compound	symmetry	system	functional	remark	result	experimental value
C26H8Br2F14N2O4	P-1	-	HSE06+D3	-	cell volume per atom 12 Å3/atom	volume = 11.57 Å³/atom (100 K, diffraction)
RuNiPtGa	F-43m	with the lattice vectors of RuNiPtAl	WC	-	DOS within ~0.2 eV of EF 1.441 states/eV per atom; ⟨vF⟩ 1.676 10⁵ m/s; largest atomic spin magnetic moment 0.000 Bohr magnetons	-
Mo3Mg	Pm-3n	-	HISS	-	calculated band gap 0.0 eV	-
BeAg2SnSe4	I-4	-	r²SCAN-L	doubtful: it includes the strain energy of another functional's geometry	enthalpy of formation -0.4 eV per atom	-
Mn2Pt3Ni5	P4/mmm	-	PBEsol+DMFT	-	maximum long-time d-shell magnetic moment in the paramagnetic phase 3.447 Bohr magnetons; largest instantaneous d-shell magnetic moment 3.623 Bohr magnetons	-
Li6PO5Br	F-43m	+1.5% biaxial strain in the (001) plane, other dimensions held	DFT-HSE06	-	calculated Eg (direct) 6.909 eV; elastic strain energy 1.811 meV per atom; mean in-plane stress (negative in compression) 2.139 GPa	-
wolfram	Fd-3m	-	DFT (LDA)	-	cell volume per atom 16 Å3/atom	W (Im-3m): volume = 15.85 Å³/atom (diffraction)
Rb3ReH6	Fm-3m	-	AM05	-	net magnetic moment μ 0.2 μ_B/atom	-
SnGeSSe	Pm	-	r²SCAN+rVV10	-	electron effective mass m* 0.31 m₀	-
PdAu	Pm-3m	-	WC+SOC	-	calculated band gap 0.0 eV	-
Ba2YInAg2S2Se4	C2/m	+1.5% axial strain along [100] at fixed cross-section	mBEEF	-	calculated Eg (direct) 1.057 eV	-
In3GaAs4	I4/mmm	at 1.5 gigapascals	DFT (LDA)	-	DOS within ~0.2 eV of EF 0.545 states/eV per atom	-